Computed values

[r²SCAN+rVV10] α-palladium chloride: volume = 22.4 Å³ per atom [experimental value: volume 23.33 Å³/atom (diffraction)]